GaSiTa6 [P-6m2] by MS2 → formation energy -0.03 eV per atom
Nb2Sn3S10 [C2/m] by rVV10 → formation energy -0.73 eV per atom
H6NiSr [R-3m] by DFT (PBEsol) → formation energy -0.31 eV per atom
AuKS2 [Cmcm] by PET-OMat-S (machine-learned potential) → formation energy -0.60 eV per atom
CdGeO4Zn2 [P2/m] by SCAN (remark: doubtful: it includes the strain energy of another functional's geometry) → formation energy -1.19 eV per atom
ordered Rb0.25K0.75I [Cmmm] by SevenNet-0 (machine-learned potential) → formation energy -1.62 eV per atom
Cs2MgP2Pb [P-4m2] by PET-OMat-S (machine-learned potential) → formation energy -0.34 eV per atom
Al9NiRu2Ti4 [P4mm] by rMS-RPBEl (remark: doubtful: it includes the strain energy of another functional's geometry) → formation energy -0.43 eV per atom
AuTiTl2 [P4/mmm] by RPA@r2SCAN → formation energy 0.03 eV per atom
CdH6Rh [R-3] by r2SCAN meta-GGA → formation energy 0.28 eV per atom
NiSi [Pmmn] by MS-B86bl → formation energy -0.44 eV per atom [experiment: NiSi (Pnma): formation enthalpy -86.3 kJ/mol, or -0.447 eV/atom]
PdPbCl6 [R-3m] by DFT-LDA (remark: doubtful: it includes the strain energy of another functional's geometry) → formation energy -0.84 eV per atom
Sc4Pt3In [R-3m] by DFT (PBEsol) → formation energy -1.02 eV per atom
BrCl3Fr3Rb [Amm2] by PET-MAD-S 1.6 (machine-learned potential) → formation energy -2.09 eV per atom
Bi2SbSc6Te3 [C2/m] by r2SCAN+SOC (remark: doubtful: it includes the strain energy of another functional's geometry) → formation energy -1.13 eV per atom
Bi2CuO6Pb [R3] by DFT (PBEsol) → formation energy -0.96 eV per atom